BLYP predicts that Ruddlesden-Popper Ba2ZrO4 (I4/mmm) has a calculated largest energy gap near the Fermi level of 3.120 eV and a calculated gap between the highest occupied and lowest unoccupied levels of 3.120 eV.
rVV10 predicts that lead at the copper position in CuH6N2Br (C2/c) (on 1 of 4 sublattice sites) has a calculated largest energy gap near the Fermi level of 1.241 eV and a calculated gap between the highest occupied and lowest unoccupied levels of 0.155 eV.
r2SCAN+rVV10 gives CuCd2GaS4 (Cm) a calculated largest energy gap near the Fermi level of 0.251 eV and a calculated gap between the highest occupied and lowest unoccupied levels of 0.251 eV.
In the lab, undoped CuGaO2 (R-3m) shows a band gap of 2.55 eV (powder, optical absorption). CAM-B3LYP predicts that Na substituting for Ga in delafossite CuGaO2 (R-3m) (7.69% Na) has a calculated largest energy gap near the Fermi level of 2.253 eV, a cell spin magnetic moment of 2 μB and a maximum local spin moment of 0.321 μB.
r2SCAN+SOC gives gallium at the tin position in ordered HfSn0.5Ge0.5O4 (Cmm2) (on 1 of 4 sublattice sites) a calculated largest energy gap near the Fermi level of 3.357 eV and a calculated gap between the highest occupied and lowest unoccupied levels of 0.000 eV.
In the lab, undoped Zn2SiO4 (willemite, R-3) shows a band gap of 5.4 eV. HISS predicts that carbon at the zinc position in zinc orthosilicate (Zn2SiO4) (I-42d) (on 1 of 8 sublattice sites) has a calculated largest energy gap near the Fermi level of 3.737 eV and a calculated gap between the highest occupied and lowest unoccupied levels of 3.737 eV.
DD-r2SCANH predicts that arsenic at the selenium position (site 2 of 2) in ordered MgSe0.5Te0.5 (Cm) (on 1 of 12 sublattice sites) (remark: doubtful) has a calculated largest energy gap near the Fermi level of 1.866 eV.
HSE06 gives cobalt at the ruthenium position in NaBa3RuO6 (R-3c) (on 1 of 4 sublattice sites) (remark: not the ground state) a calculated largest energy gap near the Fermi level of 1.938 eV, a calculated gap between the highest occupied and lowest unoccupied levels of 1.938 eV, a cell spin magnetic moment of 11 μB and a maximum local spin moment of 1.951 μB.